First-principles data

monoclinic CaH4O2Br2 (No. 12) / DFT-HSE06 (remark: without LO-TO splitting) / highest zone-center phonon frequency 3684 cm-1
tetragonal Na2Cs2SeTe (No. 99) / DFT-HSE06 / calculated smallest direct gap 2.899 eV
tetragonal ZnCuAgSiTe4 (No. 82) / DFT (LDA) / volume 26.8 Å³/atom
SrPtO3 (Imma), +1% biaxial strain in the (100) plane / DFT-HSE06 (remark: without LO-TO splitting) / highest zone-center phonon frequency 697 cm-1
cubic PdNi3C (No. 221) / MACE-MPA-0 (machine-learned potential) / volume 10.9 Å³/atom
Hg4S2SeTe (I-4) / DFT-PBEsol / volume 28.3 Å³/atom
CrVO4-type AlPO4 / DFT-PBEsol / volume 9.7 Å³/atom; vs measured: AlPO4 (P3121): volume 12.89 Å³/atom (diffraction)
tetragonal CuAg9 (No. 123) / DFT-HSE06 / calculated band gap 0.00 eV
trigonal In3AgLa2 (No. 156), P = 4.5 GPa / AM05 / volume 25.0 Å³/atom
hexagonal VSSe (No. 186) / HSE06+D3(BJ) / net magnetic moment 0.34 μB/atom
rhombohedral HgNa2Rb2P2 (No. 166) / HLE17 (remark: doubtful) / hole mass (harmonic mean over directions) 1.545 m_e
tetragonal V3Ti (No. 129) / DFT-HSE06 / volume 14.1 Å³/atom
MgHg2Se3 (P63mc), on the lattice of MgCd2Se3 / ωB97X / calculated band gap 4.79 eV
Cs2PbCl2At2 (I4/mmm) / DFT-PBEsol (remark: without LO-TO splitting) / highest zone-center phonon frequency 132 cm-1
orthorhombic MgSr2As2 (No. 36) / DFT-r2SCAN / volume 28.9 Å³/atom
SrBe2PAs (I4mm) / DFT (LDA) / volume 16.7 Å³/atom
orthorhombic PtRb2Te2 (No. 71) / DFT-r2SCAN / density 5.824 g/cm³ / mean distance to the nearest neighbour 3.056 Å / lattice constant a 4.018 Å / lattice constant b 8.181 Å / lattice constant c 10.78 Å / mean distance from the Te site to its 2 nearest neighbours 2.660 Å
MgZn2O3 (P3m1), +1.5% biaxial strain in the (0001) plane / rigid-ion Morse (force field) / energy relative to the unstrained cell 3.939 meV/atom / mean in-plane stress, positive in tension 3.513 GPa
tetragonal HgLaSi (No. 109) / r2SCAN+SOC / formation energy -0.68 eV/atom
tetragonal InAgGeTe4 (No. 82) / DFT-HSE06 / calculated band gap 1.22 eV
orthorhombic SnHf2GeO8 (No. 35) / DFT-PBEsol / formation energy -2.56 eV/atom
trigonal Al6P4AsSb (No. 156) / HISS / volume 22.0 Å³/atom
ZrNi4Ag (F-43m), -1.2% biaxial strain in the (001) plane / DFT-r2SCAN / density of states within about 0.2 eV of the Fermi level 0.604 states/eV per atom / Drude plasma energy (mean over directions) 3.690 eV / Drude plasma energy (in the basal plane) 3.723 eV / Drude plasma energy (along c) 3.623 eV / resistivity times mean free path, ρλ (mean over directions) 12.39 10⁻¹⁶ Ω m² / resistivity times mean free path, ρλ (in the basal plane) 12.22 10⁻¹⁶ Ω m²
tetragonal Mg2PdY3 (No. 123) / PET-OMat-S (machine-learned potential) / formation energy -0.36 eV/atom